First-principles data

Calculations on LaNi12B6 [Cmc2_1] with DFT-HSE06 yield an atomic volume of 10 Å³/atom. In the lab, it shows a volume of 10.37 Å³/atom (diffraction).
With DFT-HSE06, we obtain for Bi2MnTe4 [R-3m] a calculated smallest direct band-gap energy Eg,dir of 1.42 eV. When it is measured, the band gap is 0.17 eV (single crystal, 30 K, infrared interband onset).
Calculations on Ti2InC MAX phase with rVV10 yield an E_f of -0.6 eV/atom.
With r2SCAN-L, we obtain for gold monoselenide [C2/m] an E_f of -0.1 eV/atom. Experiment gives it a formation enthalpy of -8.361 kJ/mol (powder, 298.15 K, EMF of solid-state galvanic cells).
With BLYP, we obtain for spinel cadmium thioindate (remark: of the electrons alone, at long wavelengths) a RI of 2.80 and a refractive index anisotropy (Δn) of 0.000. Measurements on it find a refractive index of 2.55.
With DFT (LDA), we obtain for PbVO2(SeO3)F [Pbca] a unit cell dimension a of 8.004 Å, a b of 12.633 Å and a cell length c of 9.618 Å. Measurements on it find a = 8.147, b = 13.026, c = 9.812 Å (293 K, diffraction, on the paper's own axes).
Calculations on α-dicobalt silicate with LAK yield a unit cell dimension a of 10.359 Å, a b of 6.051 Å and a cell length c of 4.802 Å. Measurements on it find a = 10.284 Å (powder XRD with Si standard, on the paper's own axes).
With vdW-DF-cx, we obtain for cadmium silicon diphosphide [I-42d] an atomic volume of 21 Å³/atom.